Calculated properties

Compound & Symmetry & Method & Result & measured \\
\hline
lithium zinc germanate & Pc & DFT-HSE06 & computed smallest valence-to-conduction band separation at the same k-point 5.09 eV & - \\
lithium vanadium disulfide & R-3m & DFT-HSE06 & computed smallest valence-to-conduction band separation at the same k-point 1.64 eV & - \\
Hg$_3$(AsO$_4$)I & Pc & HSE06+D3 & computed smallest valence-to-conduction band separation at the same k-point 2.33 eV; theoretical density 9.26 g/cm^3; E$_{hull}$ (compound itself excluded from the hull) 25 meV atom⁻¹ & - \\
KLi2Bi & Fm-3m & DFT-HSE06 & computed smallest valence-to-conduction band separation at the same k-point 1.20 eV & - \\
TiOSe & R-3m & DFT-HSE06 & computed smallest valence-to-conduction band separation at the same k-point 0.85 eV & - \\
Fe5(OH)3F7 & P1 & r²SCAN+U & computed smallest valence-to-conduction band separation at the same k-point 2.73 eV & - \\
CsLuI$_4$ & I4$_1$/a & HSEsol & computed smallest valence-to-conduction band separation at the same k-point 4.94 eV; theoretical density 4.45 g/cm^3; E$_{hull}$ (compound itself excluded from the hull) 117 meV atom⁻¹ & - \\
matlockite lead chlorofluoride & - & r²SCANh & computed smallest valence-to-conduction band separation at the same k-point 4.56 eV; theoretical density 7.12 g/cm^3; E$_{hull}$ (compound itself excluded from the hull) -42 meV atom⁻¹ & band gap 5.2 eV (single crystal, reflection spectroscopy), density 7.12 g/cm³ (matlockite, measured specific gravity) \\
FeOsAs$_4$ & P2$_1$2$_1$2 & DFT-HSE06 & computed smallest valence-to-conduction band separation at the same k-point 1.38 eV & - \\
Ba$_2$OsH$_6$ & Fm-3m & DFT-HSE06 & computed smallest valence-to-conduction band separation at the same k-point 3.42 eV & - \\
KCrMoF$_6$ & I-4m2 & DFT-r2SCAN & computed smallest valence-to-conduction band separation at the same k-point 1.04 eV & - \\
Li$_9$SbAs$_2$ & R-3m & DFT-HSE06 & computed smallest valence-to-conduction band separation at the same k-point 2.21 eV; theoretical density 2.95 g/cm^3; E$_{hull}$ (compound itself excluded from the hull) 97 meV atom⁻¹ & - \\